* Cd7Sn3 (C2/m): HSE06 formation enthalpy 0.07 eV/atom
* AuCu (Pm-3m): OFR2 formation enthalpy -0.04 eV/atom [lab value: AuCu (P4/mmm): formation enthalpy = -17.99 kJ/mol (320 K, liquid tin solution calorimetry)]
* CsAuTe2Se (C2/c): r2SCAN average electron effective mass 0.87 m₀
* Li2SiS3 (Cmc21), 8 GPa: HSE06 calculated minimum direct energy gap 4.394 eV
* Sn3Ge3Se2Te4 (Cm), 3 GPa: r²SCAN+rVV10 longest Ge–neighbour distance in the first coordination sphere 3.007 Å, volume strain εV -6.773 %
* PdAl (Pmmn): HSE06 (remark: doubtful: it relaxed to a cell whose proportions differ from the given one's by over 8%) mean atomic volume 14.9 Å³/atom
* B1 GaN, (111)-plane biaxial strain: -2%: TM mean atomic volume 9.2 Å³/atom [lab value: unstrained GaN (P63mc): volume = 11.52 Å³/atom (diffraction)]
* NaTlZnS2 (C2/m), keeping the NaTlCdS2 lattice: HSE06 calculated minimum direct energy gap 2.139 eV
* LaCu4In (F-43m), (001)-plane biaxial strain: +1%: PBEsol mean atomic volume 16.3 Å³/atom
* Sb2Se2Te (R-3m), +4.5% shear, axes [11-20] and [0001]: HSE06+D3 calculated electronic band gap 0.79 eV
* Ba4ZnCd (Cmmm): PET-OMat-S (machine-learned potential) (remark: without LO-TO splitting) highest-frequency Γ mode without LO–TO splitting 86 cm-1
* Mg2Cd5STe6 (R3m): r2SCAN lowest optical-branch frequency at the BZ center (negative for an imaginary mode) 17.30 cm-1